Calculations on Mn5CrTi2B2 in P4/mbm with DFT (r2SCAN) yield a Ti magnetic moment of -0.59 μ_B, a Cr magnetic moment of -2.06 μ_B and a B magnetic moment of -0.18 μ_B.
Calculations on Mg3Ni8Sn in R3m with DFT (r2SCAN) yield a L* of 84, an a* of -3, a CIELAB yellow-blue coordinate b* of 12 and a chroma in the CIE L*a*b* colour space of 13.
With GW (G0W0@r2SCAN), we obtain for β-MgSO4 a computed energy gap of 9.8 eV.
Calculations on Pd5Sb in C2/m with DFT (r2SCAN) yield a mean Bader charge on palladium atoms of -0.14 e and a mean Bader charge on antimony atoms of 0.69 e.
With hybrid DFT (HSE06), we obtain for Co4ZnMgS8 in F-43m a computed minimum direct energy gap of 2.61 eV and a computed band gap with SOC of 1.81 eV.
Calculations on C6H9N3O2 in P212121 with r2SCAN+rVV10 yield a volume of 8 A^3/atom. Experiment gives it a volume of 8.77 Å³/atom (105 K, diffraction).
Calculations on C13H11BF2N2O in P-1 with hybrid DFT (HSE06) yield a computed energy gap of 3.4 eV.
Calculations on ZnCu5 in Amm2 with DFT (r2SCAN) yield a ΔHf of 0.0 eV per atom.
Calculations on Cu4LaCa in Immm with DFT (r2SCAN) yield a zz component of the Ca electric-field-gradient tensor in its principal axis system of 1.20 ×10²¹ V/m², a (Vxx − Vyy)/Vzz at the Ca site of 0.72, a magnitude of CQ(Ca) of 1.19 MHz, a Ca NQR frequency ν_NQR (highest line) of 0.240 MHz, a zz component of the La electric-field-gradient tensor in its principal axis system of 3.76 ×10²¹ V/m² and a (Vxx − Vyy)/Vzz at the La site of 0.71.
Calculations on Ag2KRb3H6 in P-3m1 with DFT (r2SCAN) yield an electron effective mass mn* (density of states) of 2.0 m₀, a conduction-band effective DOS at 300 K of 6.9e+19 cm⁻³, an energy of the next conduction band above the lowest one of 1.10 eV, an effective hole mass of 4.9 m₀, a valence band DOS mass of 10 m₀ and an effective DOS Nv (T = 300 K) of 8e+20 cm⁻³.
With DFT (r2SCAN), we obtain for Ba4PaIr3O12 in R-3m an electron mass m* in the basal (ab) plane of 17 m₀ and an electron effective mass along c of 1.2 m₀.
Calculations on Ba2GaRuO6 in Fm-3m with DFT (r2SCAN) yield a volume of 13 A^3/atom.
Calculations on Cs2RbAu3Sb2 in R-3m with r2SCAN+rVV10 yield an energy above the convex hull of 32 meV atom⁻¹, a cohesive energy of 2.94 eV per atom, a volumetric mass density of 6.97 g cm⁻³ and a formation enthalpy with spin-orbit coupling of -0.500 eV per atom.
Calculations on Zn12Pd5La2 in R-3m with DFT (r2SCAN) yield a DOS at the Fermi level of 0.49 per eV per atom.
With DFT (r2SCAN), we obtain for RbIn4 in I4/mmm a spectral reflectance R(λ) at 450 nm of 53 %, a spectral reflectance R(λ) at 550 nm of 64 %, a spectral reflectance R(λ) at 633 nm of 58 % and a spectral reflectance R(λ) at 650 nm of 59 %.
With DFT (r2SCAN), we obtain for Li5BSe4 in Pmmn a computed energy gap of 3.1 eV.
Calculations on Mg2IrAu in P4/mmm with DFT (r2SCAN) yield an occupation n_5d per Ir atom of 8.6, an occupied Ir 5d band center relative to the Fermi level of -2.28 eV, an occupation n_5d per Au atom of 9.8 and an occupied Au 5d band center relative to the Fermi level of -5.20 eV.
Calculations on Al7Mg2La3 in R-3m with DFT (r2SCAN) yield an elastic tensor component C11 of 132 GPa, an elastic tensor component C12 of 29.5 GPa, an elastic tensor component C13 of 35.2 GPa, an elastic tensor component C33 of 136 GPa, an elastic tensor component C44 of 53.3 GPa and an elastic tensor component C14 of -2.2 GPa.
With DFT (r2SCAN), we obtain for LaRuGeSi in P21/m an elastic tensor component C44 of 58.1 GPa, an elastic tensor component C55 of 56.5 GPa, an elastic tensor component C66 of 73.2 GPa, an elastic tensor component C15 of -12.9 GPa, an elastic tensor component C25 of 17.5 GPa and an elastic tensor component C35 of -21.0 GPa.
Calculations on RuSbO4 in P2/c with DFT (r2SCAN) yield a Ru spin moment magnitude (with SOC) of 0.62 μ_B.
With r2SCAN+rVV10, we obtain for Pa2Na2Te5 in Cmce a net magnetic moment μ of 0.2 μ_B/atom.
Calculations on GaBa in Pnma with DFT (r2SCAN) yield an absorptive part of the interband relative permittivity at 0.5 eV of 10, an absorptive part of the interband relative permittivity at 0.75 eV of 15, an absorptive part of the interband relative permittivity at 1 eV of 16, an absorptive part of the interband relative permittivity at 1.25 eV of 24, an absorptive part of the interband relative permittivity at 1.5 eV of 18 and an absorptive part of the interband relative permittivity at 2 eV of 19.
Calculations on Ag7Cu2 in I4/mmm with DFT (r2SCAN) yield an optical absorption per unit volume of a small spherical particle in water between 400 and 700 nm of 41 μm²/μm³ and an optical absorption per unit volume of a small spherical particle in water between 700 and 1350 nm of 0.45 μm²/μm³.
With DFT (r2SCAN), we obtain for Rb2CdCr2O8·2H2O in P-1 a zz component of the Cd electric-field-gradient tensor in its principal axis system of 0.96 ×10²¹ V/m² and a (Vxx − Vyy)/Vzz at the Cd site of 0.45.
With DFT (r2SCAN), we obtain for Cu2ScAs2 in P-3m1 a magnitude of CQ(Cu) of 3.55 MHz, a Cu NQR frequency ν_NQR (highest line) of 1.78 MHz, a zz component of the As electric-field-gradient tensor in its principal axis system of 2.25 ×10²¹ V/m², a (Vxx − Vyy)/Vzz at the As site of 0.00, a magnitude of CQ(As) of 16.9 MHz and an As NQR frequency ν_NQR (highest line) of 8.45 MHz.
Calculations on Ti2V4In3N3 in C2/c with DFT (r2SCAN) yield a ΔHf of -0.9 eV per atom.
With DFT (r2SCAN), we obtain for Ga4Ir2Mn in R-3m a real part of the dielectric function at 633 nm of -5.0 and an optical dielectric constant (imaginary part, 633 nm) of 17.
With DFT (r2SCAN), we obtain for LaRhPdGa2 in I-4m2 an absorptive part of the interband relative permittivity at 0.5 eV of 50, an absorptive part of the interband relative permittivity at 0.75 eV of 46, an absorptive part of the interband relative permittivity at 1 eV of 32, an absorptive part of the interband relative permittivity at 1.25 eV of 22, an absorptive part of the interband relative permittivity at 1.5 eV of 18 and an absorptive part of the interband relative permittivity at 2 eV of 15.
Calculations on SrCuZn2 in R3m with DFT (r2SCAN) yield a luminous transmittance of a 10 nm thick film of 48 %, a bandwidth of hyperbolic dispersion of 0.00 eV and an average imaginary part of the interband relative permittivity (800–2500 nm) of 21.
With r2SCAN with spin–orbit coupling, we obtain for BaInBrCl2 in P21/m a magnitude of the valence-band spin splitting of 0.00 meV, a VB spin-splitting coefficient α of 0.00 eV Å, a spin-splitting energy ΔE (CB) of 0.00 meV and a spin-splitting coefficient αCB of 0.00 eV Å.
Calculations on Hf7Ba2O16 in R-3 with hybrid DFT (HSE06) yield a computed energy gap of 5.7 eV.
With r2SCAN+rVV10, we obtain for Cs6H3Br2Cl in C2/m an energy above the convex hull of 38 meV atom⁻¹, a cohesive energy of 2.52 eV per atom and a volumetric mass density of 3.62 g cm⁻³.